First-principles data

Compound; Symmetry; Theory; Average volume per atom [Å³/atom]; experiment
Ra2Nb2O7; Cmc21; r²SCAN+rVV10; 16; -
intermetallic Ti2IrIn; I4/mmm; r2SCAN meta-GGA; 18; -
Ca7Sc2O10; Cmcm; r2SCAN meta-GGA; 13; -
NaZr2BTe2; P-3m1; r²SCAN+rVV10; 22; -
magnesium nickel oxide (MgNiO3); R3c; r²SCAN+U; 9; -
cesium sodium lithium antimonide (CsNaLiSb); R-3m; r²SCAN+rVV10; 34; -
Ca7Y5Os4O24; P1; r2SCAN meta-GGA; 13; -
EuOs2P2; I4/mmm; r2SCAN meta-GGA; 18; -
intermetallic TiRh11; P-3m1; r2SCAN meta-GGA; 14; -
CoSn2 (cobalt distannide); I4/mcm; r2SCAN meta-GGA; 18; volume 18.42 Å³/atom (diffraction)
barium silver oxide (Ba2AgO3); Pbcm; r2SCAN meta-GGA; 18; -
LiBe2BO4; I-42m; HSE06 hybrid DFT; 7; -
NaLiMgSnSe4; I-4; r²SCAN+rVV10; 27; -
gadolinium yttrium aluminum oxide (GdYAl2O6); Pmn21; r2SCAN meta-GGA; 10; -
Co5NiGeSi; P21/m; r2SCAN meta-GGA; 11; -
cesium copper tungsten telluride (CsCuWTe4); I-4; r²SCAN+rVV10; 34; -